Simulation summary

According to DFT (PBE), rhombohedral Ge$_3$Si$_7$ (R3m) (+1.6% equibiaxial strain in (010)) has a volume of 22.0 Å³ per atom. At the DFT (PBEsol) level, orthorhombic Al$_2$TeS (Fmmm) shows a volume of 23.6 Å³ per atom. At the DFT (PBE) level, SiGe7 (P-43m) shows a volume of 23.3 Å³ per atom. At the MACE-MPA-0 (machine-learned potential) level, monoclinic Nb$_2$ZrHfO$_8$ (Pm) (+1.5% strain applied along the [001] axis) shows a volume of 11.4 Å³ per atom. As measured, V2Zr (Fd-3m) has a volume of 17.09 Å³/atom (diffraction). At the DFT-LDA level, MgCu2-type V$_2$Zr shows a volume of 15.5 Å³ per atom. According to DFT (PBE), tetragonal Sn$_2$PbSrO$_6$ (P4/mmm) has a volume of 13.9 Å³ per atom. According to r2SCAN meta-GGA, ZrMn2 (Fd-3m) (remark: doubtful) has a volume of 15.0 Å³ per atom. At the MACE-MPA-0 (machine-learned potential) level, monoclinic Al$_2$Sc$_3$YN$_6$ (C2) (-2% equibiaxial strain in (001)) shows a volume of 10.7 Å³ per atom. Measurements on unstrained ZrO2 (P21/c) find a volume of 11.70 Å³/atom (diffraction). According to rigid-ion Morse (force field), baddeleyite (zirconium dioxide) (-1.6% equibiaxial strain in (010)) has a volume of 11.6 Å³ per atom. According to SevenNet-l3i5 (machine-learned potential), orthorhombic SbB$_2$N$_3$ (Cmc2$_1$) has a volume of 9.9 Å³ per atom. According to PET-OMat-S (machine-learned potential), rhombohedral NbCrCSi (R3m) (-1.6% equibiaxial strain in (0001)) has a volume of 12.5 Å³ per atom. At the DFT (PBEsol) level, B3 aluminum phosphide (-1% equibiaxial strain in (110)) shows a volume of 20.2 Å³ per atom. At the DFT (PBE) level, monoclinic PdPt$_3$Si$_4$ (Pm) (-1.2% equibiaxial strain in (100)) shows a volume of 15.2 Å³ per atom. At the SevenNet-0 (machine-learned potential) level, rhombohedral CdSnSe$_2$ (R3m) shows a volume of 33.6 Å³ per atom. According to DFT (PBE), tetragonal NbTaLi$_2$O$_6$ (P4/m) has a volume of 11.6 Å³ per atom. According to DFT (PBE), rhombohedral Ge$_3$Si$_3$N$_8$ (R3) has a volume of 10.7 Å³ per atom. Experiment gives Bi (R-3m) a volume of 35.07 Å³/atom (78 K, diffraction). According to DFT-LDA, hexagonal bismuth (P6$_3$/mmc) has a volume of 29.3 Å³ per atom. Measurements on TaC (Fm-3m) find a volume of 11.04 Å³/atom (diffraction). At the MACE-MPA-0 (machine-learned potential) level, hexagonal tantalum carbide (P6$_3$/mmc) shows a volume of 13.1 Å³ per atom. According to PET-OMAD-S (machine-learned potential), monoclinic CSi$_2$N$_4$ (P2$_1$/m) has a volume of 9.0 Å³ per atom. At the MACE-MPA-0 (machine-learned potential) level, rhombohedral As1 Br1 Mg2 (R-3m, rhombohedral) shows a volume of 23.4 Å³ per atom. At the DFT (PBE) level, monoclinic MoRe$_2$Zr (P2/m) (at 10 GPa) shows a volume of 15.9 Å³ per atom. At the RPBE level, tetragonal PbZrBa$_2$O$_6$ (P4/mmm) shows a volume of 16.3 Å³ per atom. According to r2SCAN+rVV10, Ga2AlSbAs2 (Pm) has a volume of 24.5 Å³ per atom. As measured, unstrained InSb (F-43m) has a volume of 34.12 Å³/atom (diffraction). At the PET-OMat-S (machine-learned potential) level, zinc blende indium antimonide (F$\bar{4}$3m) (+1.5% equibiaxial strain in (001)) shows a volume of 36.9 Å³ per atom. At the vdW-DF-cx level, rhombohedral ZnMgSe$_2$ (R3m) shows a volume of 24.4 Å³ per atom. When unstrained BiSe (Fm-3m) is measured, the volume is 26.87 Å³/atom (diffraction). At the r2SCAN+D3(BJ) level, nevskite (BiSe) (P-3m1) (+1% biaxial strain in the (0001) plane) shows a volume of 30.2 Å³ per atom. As measured, Ni2Th (P6/mmm) has a volume of 17.34 Å³/atom (diffraction). At the PET-OMat-S (machine-learned potential) level, hexagonal Ni$_2$Th (P6/mmm) shows a volume of 18.2 Å³ per atom. At the r2SCAN meta-GGA level, Cd4SSe3 (P3m1) shows a volume of 28.0 Å³ per atom. Experimentally, CuAl2 (I4/mcm) has a volume of 14.96 Å³/atom (diffraction). At the EAM (force field) level, tetragonal CuAl$_2$ (P4/mmm) shows a volume of 17.3 Å³ per atom. According to GFN1-xTB (tight binding), monoclinic SnSi$_3$CGe$_3$ (Cm) (-1.5% equibiaxial strain in (001)) has a volume of 20.2 Å³ per atom. According to PET-OMat-S (machine-learned potential), orthorhombic Si$_5$C$_4$Ge (Imm2) has a volume of 12.1 Å³ per atom. According to DFT (PBEsol), CdZnTe2 (P-4m2) (+1.2% biaxial strain in the (110) plane) has a volume of 31.2 Å³ per atom.